Simulation summary

At the GFN1-xTB (tight binding) level, trigonal In3AlP2As2 (P3m1) (-1.5% uniaxial strain along [1-100]) (remark: without LO-TO splitting) shows a top zone-centre optical mode of 365 cm^-1. According to PET-MAD-S 1.6 (machine-learned potential), Ni3Sn (I4/mmm) (-3% biaxial strain in the (110) plane, other dimensions held) (remark: without LO-TO splitting) has a top zone-centre optical mode of 297 cm^-1. At the DFT-r2SCAN level, monoclinic Ca4LaB3O10 (Cm) (at 7.5 GPa) (remark: without LO-TO splitting) shows a top zone-centre optical mode of 1379 cm^-1. At the DFT-r2SCAN level, triclinic MgGaAlSeS2Te (P1) (-0.8% biaxial strain in the (001) plane) (remark: without LO-TO splitting) shows a top zone-centre optical mode of 430 cm^-1. At the DFT-r2SCAN level, tetragonal LiZn2ScSe4 (I-42m) (remark: without LO-TO splitting) shows a top zone-centre optical mode of 349 cm^-1. According to PET-OMat-S (machine-learned potential), Sr3ZnIn2 (P4/mmm) (remark: without LO-TO splitting) has a top zone-centre optical mode of 108 cm^-1. According to DFT-PBEsol, tetragonal ScRh2Cu (P4/mmm) (remark: without LO-TO splitting) has a top zone-centre optical mode of 253 cm^-1. At the PET-OMAD-S (machine-learned potential) level, orthorhombic In3BP4 (Pmm2) (remark: without LO-TO splitting) shows a top zone-centre optical mode of 648 cm^-1. According to PET-OMAD-S (machine-learned potential), Sb3GaN2As2 (Amm2) (remark: without LO-TO splitting) has a top zone-centre optical mode of 480 cm^-1. At the DFT-HSE06 level, hexagonal BaPt2Zn3 (P6/mmm) (remark: without LO-TO splitting) shows a top zone-centre optical mode of 200 cm^-1. According to rVV10, monoclinic CuBrCl (P21/m) (on the lattice of AgBrCl) (remark: without LO-TO splitting) has a top zone-centre optical mode of 238 cm^-1. According to DFT-PBEsol, roquesite (copper indium sulfide) (+3% biaxial strain in the (001) plane) (remark: without LO-TO splitting) has a top zone-centre optical mode of 306 cm^-1. Experiment gives unstrained CuInS2 (I-42d) a highest zone-centre phonon of 328 cm⁻¹ (infrared spectroscopy). At the MACE-MPA-0 (machine-learned potential) level, Ag3CuCl4 (I-42m) (+1.2% biaxial strain in the (100) plane) (remark: without LO-TO splitting) shows a top zone-centre optical mode of 214 cm^-1. According to DFT-PBEsol, ilmenite-type LiNbO3 (R-3) (+0.5% biaxial strain in the (0001) plane) (remark: without LO-TO splitting) has a top zone-centre optical mode of 769 cm^-1. As measured, unstrained LiNbO3 (R-3) has a highest zone-centre phonon of 738 cm⁻¹ (powder, Raman scattering). According to rVV10, rhombohedral bismuth scandate (BiScO3) (R-3) (remark: without LO-TO splitting) has a top zone-centre optical mode of 555 cm^-1. According to DFT-HSE06, Li3LaBi2 (P-3m1) (remark: without LO-TO splitting) has a top zone-centre optical mode of 353 cm^-1. According to DFT-PBEsol, tetragonal cadmium diarsenide (CdAs2) (P43212) (remark: without LO-TO splitting) has a top zone-centre optical mode of 263 cm^-1. According to DFT-PBEsol, cubic barium hexafluoropalladate (BaPdF6) (Fm-3m) (remark: without LO-TO splitting) has a top zone-centre optical mode of 595 cm^-1. At the MACE-MPA-0 (machine-learned potential) level, tetragonal ScCoFeGe2 (I-4m2) (-0.75% biaxial strain in the (001) plane) (remark: without LO-TO splitting) shows a top zone-centre optical mode of 269 cm^-1. At the DFT-PBEsol level, trigonal MgCd5S2Te4 (P3m1) (at 3 GPa) (remark: without LO-TO splitting) shows a top zone-centre optical mode of 385 cm^-1. According to DFT-PBEsol, hexagonal Nb2ZnC (P63/mmc) (+2% biaxial strain in the (10-10) plane, other dimensions held) (remark: without LO-TO splitting) has a top zone-centre optical mode of 658 cm^-1. According to DFT-HSE06, monoclinic ScYSe3 (P21/m) (remark: without LO-TO splitting) has a top zone-centre optical mode of 298 cm^-1. According to DFT-PBEsol, VPd2Au (P4/mmm) (-1.5% uniaxial strain along [100]) (remark: without LO-TO splitting) has a top zone-centre optical mode of 285 cm^-1. According to DFT-PBEsol, Sc2Ru3Ni (R-3m) (remark: without LO-TO splitting) has a top zone-centre optical mode of 321 cm^-1. At the DFT-PBEsol level, rhombohedral BaPt4O8 (R-3m) (remark: without LO-TO splitting) shows a top zone-centre optical mode of 525 cm^-1. According to PET-OMat-S (machine-learned potential), rhombohedral Mg2NiZn3 (R-3m) (remark: without LO-TO splitting) has a top zone-centre optical mode of 294 cm^-1. At the DFT-PBEsol level, hexagonal CoAl2 (P-62m) (remark: without LO-TO splitting) shows a top zone-centre optical mode of 415 cm^-1. According to DFT-PBEsol, trigonal BaCa2As2 (P-3m1) (on the lattice of BaCa2P2) (remark: without LO-TO splitting) has a top zone-centre optical mode of 225 cm^-1. According to DFT-r2SCAN, Ta10MoW (C2/m) (-0.75% biaxial strain in the (001) plane) (remark: without LO-TO splitting) has a top zone-centre optical mode of 204 cm^-1. According to DFT-PBEsol, rhombohedral Ca2LaTaO6 (R-3) (+1.6% biaxial strain in the (0001) plane) (remark: without LO-TO splitting) has a top zone-centre optical mode of 734 cm^-1. At the DFT-PBEsol level, Al2SiSe (I-42d) (remark: without LO-TO splitting) shows a top zone-centre optical mode of 466 cm^-1. According to r2SCAN+D3(BJ), trigonal WTiS2Se2 (P3m1) (remark: without LO-TO splitting) has a top zone-centre optical mode of 407 cm^-1.